Computed values

formula  space group  case  theory  result  measured
tetragonal MgNi2Pr2  No. 127  -  PBE  cell length a 7.523 Å; c-axis length 3.915 Å  a = 7.544 Å (X-ray diffraction)
B1 lithium chloride  -  (111)-plane biaxial strain: +2%  PBEsol  cell length a 5.111 Å; density 2.111 g/cm^3; ⟨d_NN⟩ 2.555 Å; smallest first-neighbour distance of chlorine 2.555 Å; longest Cl–neighbour distance in the first coordination sphere 2.555 Å; strain component in the direction normal to (111) -1.070 %  unstrained LiCl (rock salt, Fm-3m): a = 5.143 Å (X-ray diffraction); unstrained LiCl (rock-salt, Fm-3m): density = 2.07 g/cm³